formula  space group  system  experiment  theory  result
MoPd₇  C2/m  spin-orbit: if heavy  -  anisotropic Eliashberg theory in r2SCAN  Tc (anisotropic Eliashberg, r2SCAN, any SOC correction included) 0.0 K
Fe₃Mn₂Si  I4₁/amd  -  -  DFT-r2SCAN  E_form -0.10 eV/atom
clinoenstatite-type GeMgO₃  -  temperature: 300  -  Boltzmann equation in the hybrid HSE06  average lattice thermal conductivity at 300 K from the Boltzmann transport equation (HSE06) 10.87 W m-1 K-1; smallest eigenvalue of κ_lat (HSE06, phonon BTE, T = 300 K) 8.26 W m-1 K-1; ratio of maximum to minimum directional lattice thermal conductivity at 300 K from the Boltzmann transport equation with HSE06 1.92; average phonon broadening relative to mode frequency at 300 K from the BTE with the HSE06 hybrid functional 1.23 %; ratio of coherences' conductivity κC to total lattice thermal conductivity at 300 K (Boltzmann equation, HSE06) 4.74 %
MgO₃Zr  R3̄  (101̄4) face  -  DFT-r2SCAN  γ_surf 1.12 J/m²
B₂O₅SrZn  C2  -  -  DFT-r2SCAN  lattice contribution to the c-axis thermal conductivity at 300 K from Boltzmann transport theory at the r2SCAN level 2.19 W m-1 K-1
AuLa₂Rh  P2₁/m  (112̄) face  -  DFT-r2SCAN  γ_surf 0.82 J/m²
GeTe₄Ti  Cmc2₁  -  -  AMSET without the carriers' screening of phonons (r2SCAN's bands fitted to HSE06's, with spin-orbit coupling)  hole mobility at 600 K (AMSET) 57 cm²/(V s); peak thermoelectric power factor (PF) for holes calculated with AMSET at 600 K 23.3 μW/(cm K²); AMSET thermopower at 600 K for 10¹⁹ cm⁻³ hole doping 343 μV/K; p-type zT_max at 600 K for an assumed κ_lat 0.70; AMSET-calculated p-type mobility at 600 K along the axis with the second-highest mobility 61 cm²/(V s); hole POP scattering rate at 600 K (undoped crystal) 43.3 per ps
cubic O₃Sb₂  -  -  volume 17.34 Å³/atom (diffraction)  r2SCANh  average volume per atom 18.1 A^3/atom